{"formula": "BiCuSr", "sg": "P-6m2", "xc": "PET-MAD-S 1.6 (machine-learned potential)", "volume [Å³/atom]": 28}
{"formula": "In3Ni2", "sg": "P-3m1", "case": "-1.2% uniaxial strain along [0001]", "xc": "DFT-PBEsol", "density of states within about 0.2 eV of the Fermi level [states/eV per atom]": 0.341, "uniaxial stress, positive in tension [GPa]": -2.204}
{"formula": "ordered Hg0.6Zn0.4S0.4Te0.6", "sg": "Imm2", "xc": "PET-OMat-S (machine-learned potential)", "shear modulus (Hill average) [GPa]": 16.99, "Young's modulus (Hill average) [GPa]": 45.06, "Poisson's ratio (Hill average)": 0.326, "longitudinal speed of sound in a polycrystal [km/s]": 3.151, "transverse speed of sound in a polycrystal [km/s]": 1.601, "elastic Debye temperature [K]": 172.8}
{"formula": "MgZr3C", "sg": "Pm-3m", "xc": "DFT-PBEsol", "density of states within about 0.2 eV of the Fermi level [states/eV per atom]": 0.549}
{"formula": "MgCd2SeTe2", "sg": "Immm", "xc": "SevenNet-0 (machine-learned potential)", "bulk modulus [GPa]": 50}
{"formula": "ordered Lu4FeIn0.5Ga2.5", "sg": "I4/mmm", "xc": "DFT-PBEsol", "lowest optical phonon at the zone centre (negative if imaginary) [cm⁻¹]": 47.93}
{"formula": "CoO2Rb", "sg": "P63/mmc", "xc": "RPA@r2SCAN", "remark": "doubtful: it includes the strain energy of another functional's geometry", "formation energy [eV/atom]": -1.2}
{"formula": "Pb2SSeSnTe", "sg": "Cm", "xc": "DFT-PBEsol", "volume [Å³/atom]": 28}
{"formula": "PtW3", "sg": "Pm-3n", "xc": "TPSS", "formation energy [eV/atom]": 0.0}
{"formula": "CdInSbSe", "sg": "R3m", "xc": "hybrid DFT (HSE06)", "remark": "doubtful: it includes the strain energy of another functional's geometry", "formation energy [eV/atom]": -0.5}
{"formula": "C2Fe2La", "sg": "I4/mmm", "xc": "DFT-PBEsol", "bulk modulus [GPa]": 170}
{"formula": "C4CoLiO4", "sg": "P-43m", "xc": "DD-RSH-CAM", "calculated band gap [eV]": 7.5}
{"formula": "ScRhGe", "sg": "P-62m", "xc": "vdW-DF2", "density of states within about 0.2 eV of the Fermi level [states/eV per atom]": 0.417}
{"formula": "O5SrV2", "sg": "Pmmn", "xc": "DFT (r2SCAN)", "elastic Debye temperature [K]": 459.3}
{"formula": "Ba2LaO6Ru", "sg": "R-3", "case": "+3% uniaxial strain along [0001], other dimensions held", "xc": "hybrid DFT (HSE06)", "largest spin moment on one atom [μB]": 2.206, "uniaxial stress, positive in tension [GPa]": 4.502, "expt.": "unstrained Ba2LaO6Ru (P-1): ordered moment = 1.96 μB (powder, for Ru, neutron diffraction)"}
{"formula": "O12Sc6W", "sg": "R-3", "case": "+2.4% biaxial strain in the (0001) plane, other dimensions held", "xc": "hybrid DFT (HSE06)", "calculated smallest direct gap [eV]": 4.723, "mean in-plane stress, positive in tension [GPa]": 8.680}
{"formula": "ordered In0.2Al0.8P0.4As0.6", "sg": "I-4m2", "xc": "SevenNet-0 (machine-learned potential)", "elastic constant C44 [GPa]": 34.97, "Poisson's ratio (Hill average)": 0.311, "Vickers hardness (empirical estimate) [GPa]": 4.661, "longitudinal speed of sound in a polycrystal [km/s]": 5.584, "transverse speed of sound in a polycrystal [km/s]": 2.922, "elastic Debye temperature [K]": 340.2}
{"formula": "Al6CuIr3", "sg": "P3m1", "case": "+2% biaxial strain in the (0001) plane, other dimensions held", "xc": "DFT (r2SCAN)", "mean distance to the nearest neighbour [Å]": 2.513, "shortest distance from Al to its first shell of neighbours [Å]": 2.444, "longest distance from Al to its first shell of neighbours [Å]": 3.234}
{"formula": "Co4Pt3Mn2", "sg": "C2/m", "case": "-3.6% biaxial strain in the (001) plane", "xc": "hybrid DFT (HSE06)", "calculated band gap [eV]": 0.0}
{"formula": "Al3Mo2W3", "sg": "Cmm2", "xc": "hybrid DFT (HSE06)", "density of states within about 0.2 eV of the Fermi level [states/eV per atom]": 0.344}
{"formula": "Cs4HClBr2", "sg": "P2/m", "xc": "vdW-DF-C09", "formation energy [eV/atom]": -1.8}
{"formula": "MgGeO3", "sg": "P4mm", "xc": "r2SCAN+D3(BJ)", "volume [Å³/atom]": 11, "expt.": "MgGeO3 (C2/c): volume = 10.88 Å³/atom (293 K, diffraction)"}
{"formula": "Br2Hg", "sg": "Cmc21", "case": "at 4.5 GPa", "xc": "rev-vdW-DF2", "calculated band gap [eV]": 1.3, "expt.": "Br2Hg (Cmc21) at ambient pressure: band gap = 3.3 eV"}
{"formula": "Zr6RuSi2", "sg": "P-62m", "case": "on the lattice of Zr6RuGa2", "xc": "SevenNet-l3i5 (machine-learned potential)", "elastic constant C44 [GPa]": 45.37, "Poisson's ratio (Hill average)": 0.331, "longitudinal speed of sound in a polycrystal [km/s]": 4.896, "transverse speed of sound in a polycrystal [km/s]": 2.463, "elastic Debye temperature [K]": 299.5}